Simulation summary

MVS run on GdCuMnGe₂ in I4̄m2, no. 119, -3.6% biaxial strain in the (100) plane, other dimensions held finished: magnetic moment per atom = 2.16 μB/atom
r2SCAN meta-GGA run on BaLaZn2Si2 in P-3m1, -2% biaxial strain in the (0001) plane finished: minimum optical phonon frequency ω_min at the Γ point (imaginary modes negative) = 74.72 cm^-1
HSE06 hybrid DFT run on In₃AlN₃P in P3m1, no. 156 finished: atomic volume = 16.5 Å³ per atom
HSE06 hybrid DFT run on diindium trioxide (In₂O₃) in R3m, no. 160 finished: computed minimum vertical band gap = 2.476 eV; vs experimental value: In2O3 (cubic bixbyite, Ia-3): band gap 2.7 eV (single crystal, photoemission)